First-principles data

Within r2SCAN+rVV10, NaLiAuBi (space group Pmmn) is found to have a magnetization M of 0.00 μB per atom.
Sr2MnRuO6 (space group I4/m) was studied in r2SCAN, where its ΔHf equals -2.33 eV per atom.
Within PBE, Rb₂VF₆ (space group I4/mmm, No. 139) is found to have a maximum local magnetic moment of 0.75 μB, a volume magnetization μ0M of 0.07 T and a magnetic energy difference ΔE = E_other − EFM (lowest-energy other order) of 0.0 meV per magnetic atom.
Sc₂Zr₃Sb₃ (space group P6₃/mcm, No. 193) was studied in r2SCAN, where its magnetization M equals 0.19 μB per atom.
LiLaTi₂O₆ (space group R32, No. 155) was studied in HSE06, where its calculated Eg (direct) equals 3.81 eV.
AgNbO₃ (space group Im3̄, No. 204) was studied in r2SCAN, where its magnetization M equals 0.00 μB per atom.
CoTi₂S₄ (space group Fd3̄m, No. 227) was studied in PBEsol, where its atomic volume equals 16.6 A^3/atom.
Within r2SCAN, Y₄Fe₃PdO₁₂ (space group P2₁/c, No. 14) is found to have a maximum altermagnetic splitting ΔE_max of 0.46 eV, a mean altermagnetic band splitting of 0.155 eV and a stabilization energy of the best altermagnetic state over the best non-altermagnetic state of 14.8 meV per magnetic atom.
LaYB4 (space group P6/mmm) was studied in r2SCAN, where its atomic volume equals 13.0 A^3/atom.
Ag₂VO₄ (space group C2/m, No. 12) was studied in r2SCAN+U, where its magnetization M equals 0.00 μB per atom.
CsZn2AlTe4 (space group Cmc21) was studied in HSE06, where its calculated Eg (direct) equals 1.54 eV.
Cs₃ScSiS₅ (space group C2/m, No. 12) was studied in HSE06, where its calculated band-gap energy equals 3.40 eV.
NaMgN (space group Pbcm, No. 57) was studied in HSE06 under pressure (with r2SCAN's cells and pressures), where its volume deformation potential aV of the HSE06 gap equals -5.66 eV and its HSE06 volume deformation potential of the minimum direct band gap equals -5.87 eV.
Cs3AgTeSe (space group R3c) was studied in r2SCAN, where its magnetization M equals 0.00 μB per atom.
Rb3Zr2Cl9 (space group P63/mmc) was studied in r2SCAN+rVV10, where its calculated band-gap energy equals 0.81 eV.
BaSrTa₂O₇ (space group Immm, No. 71) was studied in r2SCAN, where its atomic volume equals 14.4 A^3/atom. Experimentally, it has a volume of 14.35 Å³/atom (diffraction).
Within r2SCAN, Li4TlRuO6 (space group C2) is found to have a ΔHf of -1.58 eV per atom.
CsCa2Cl5 (space group I4/mcm) was studied in r2SCAN+rVV10, where its density equals 2.96 g/cm³, its signed distance to the hull of all other phases (positive above) equals 40 meV per atom and its E_coh per atom equals 4.17 eV per atom.
WS₂ (space group P31m, No. 157) was studied in PBE, where its density equals 6.39 g/cm³, its signed distance to the hull of all other phases (positive above) equals 206 meV per atom and its E_coh per atom equals 5.46 eV per atom. In the lab, WS2 (P63/mmc) shows a density of 7.73 g/cm³ and a cohesive energy of 5.78 eV per atom.
Within r2SCAN, FeTa₃S₆ (space group P6₃22, No. 182) (remark: the magnetic order is undecided) is found to have a magnetization M of 0.34 μB per atom.
Within PBEsol, Mg₃Zn₇Te₁₀ (space group P4̄m2, No. 115) is found to have a magnetization M of 0.00 μB per atom.
Within r2SCAN+rVV10, CdGeN₂ (space group I4̄2d, No. 122) is found to have a magnetization M of 0.00 μB per atom.
Cs₃NbPb₂Sn₃ (space group Cmcm, No. 63) was studied in PBE, where its magnetization M equals 0.00 μB per atom.
CaCd₂ZnPo₄ (space group I4̄2m, No. 121) was studied in r2SCAN+rVV10, where its bulk modulus B0 equals 34 GPa.